Simulation summary

With r2SCAN+D3(BJ)-ATM, we obtain for the (110) surface of Ca3LaGe2 in Pmc21 (8.5 Å film) (remark: doubtful: it includes the strain energy of another functional's geometry) a surface energy of 1.00 J/m2. With DFT-LDA, we obtain for the NiCuTe(110) surface in No. 216 (film thickness 10.2 Å) (remark: doubtful: it includes the strain energy of another functional's geometry) a surface energy of 0.95 J/m2. With r2SCAN meta-GGA, we obtain for the point defect H(O) (4-fold site) in perovskite YVO3 in No. 62 (1/24 substitution) a calculated widest gap near the Fermi level of 0.370 eV and a calculated gap between filled and empty levels of 0.137 eV. Measurements on undoped YVO3 (perovskite, Pnma) find a band gap of 1.7 eV (single crystal, RIXS at O K edge). Calculations on the HgSnBi2(11-20) surface in No. 166 (film thickness 8.8 Å) with r2SCAN meta-GGA yield a surface energy of 0.35 J/m2. With HSE06 hybrid DFT, we obtain for the neutral point defect Fe(Li) in LiLa2FeO6 in No. 148 (supercell size: 40 atoms) (remark: not the ground state; doubtful) a calculated widest gap near the Fermi level of 1.206 eV. With DFT (PBEsol), we obtain for SnSi2N4 in Pm (remark: doubtful) a hole mass (harmonic mean over directions) of 1.606 m_e. Calculations on the point defect Te(Sb) in ordered Ga0.25Al0.75Sb in No. 121 (1/20 substitution) with PET-OMAD-S (machine-learned potential) yield a substitution energy of -0.39 eV. Calculations on Na3GaI4 in No. 139 with HSE06 hybrid DFT yield a calculated widest gap near the Fermi level of 2.707 eV and a calculated gap between filled and empty levels of 2.707 eV. With r2SCAN meta-GGA, we obtain for the point defect H(O) (site 2 of 3) in Ruddlesden–Popper Sr3Ti2O7 in No. 139 (1/14 substitution) (remark: doubtful: the moment doesn't fit the electron count, so bands are partly filled on this k-mesh) a net spin moment of the cell of 0.550 μB and a largest spin moment on one atom of 0.202 μB. Calculations on the (11-20) surface of Pb2CdSnSe4 in R3m (8.4 Å film) with r2SCAN meta-GGA yield an ionization energy of 4.81 eV. With DFT-LDA, we obtain for the NiAlP(110) surface in No. 216 (film thickness 7.7 Å) a density of states within about 0.2 eV of the Fermi level of 0.223 states/eV per atom. With PET-OMat-S (machine-learned potential), we obtain for HfZrTiIn in No. 47 a volume of 20.8 Å³/atom.